DFT results

Compound; Symmetry; System; experiment; Method; Remark; Result
Ge₂SSe; Pmn2₁; -; Ge2SSe (alloy, Pnma): band gap = 1.28 eV (optical absorption); HSE06@PBE; -; calculated band-gap energy 1.34 eV
WC-type molybdenum monophosphide; -; -; -; PBE; -; "average DOS within approximately ±0.2 eV of the Fermi level 0.403 states/eV per atom; Fermi-surface average of vF 6.060 10⁵ m/s; GH 133.3 GPa; E_Hill 331.5 GPa; elastic stiffness coefficient c11 333.4 GPa; elastic stiffness coefficient c12 118.9 GPa"
Ga4TeSe2S; P3m1; -; -; MACE-MPA-0+D3(BJ) (machine-learned potential); -; E_f -0.53 eV/atom
cubic BaTiO3; Pm-3m; +2.4% biaxial strain in the (001) plane, other dimensions held; unstrained BaTiO3 (Pm-3m): band gap = 3.41 eV (thermal gap from high-temperature equilibrium conductivity (above 600 C), conductivity minimum vs PO2); PW91; -; calculated band-gap energy 1.60 eV
chromium(III) tantalate; I4₁md; ferromagnetic; -; PBEsol; -; volume per atom 10.8 A^3/atom
nickel fluosilicate; P4/mmm; -; -; rev-vdW-DF2; -; volume per atom 14.7 A^3/atom
sodium cesium niobium selenide (NaCsNbSe₂); P3m1; -; -; PBE; -; average DOS within approximately ±0.2 eV of the Fermi level 0.553 states/eV per atom
InSe; -; sheet, +2.4% biaxial strain in its plane; -; vdW-DF-C09; -; "strain energy Es 8.627 meV atom⁻¹; average in-plane stress (tensile positive) 1.547 N/m"
zinc thallium aluminum oxide (ZnTlAlO₄); R3m; -; -; PBE0; -; calculated minimum direct band gap 2.996 eV
cadmium tin antimonide (CdSnSb₂); P3m1; -; -; vdW-DF-C09; -; volume per atom 35.0 A^3/atom
tungsten molybdenum telluride (WMo₂Te₆); P3m1; -; -; rev-vdW-DF2; -; calculated minimum direct band gap 0.960 eV
GeSSe; -; 2D form; -; HSE06; doubtful: the step to a band edge, which was taken from another method's bands, may not hold here; conduction band minimum below the vacuum level 5.65 eV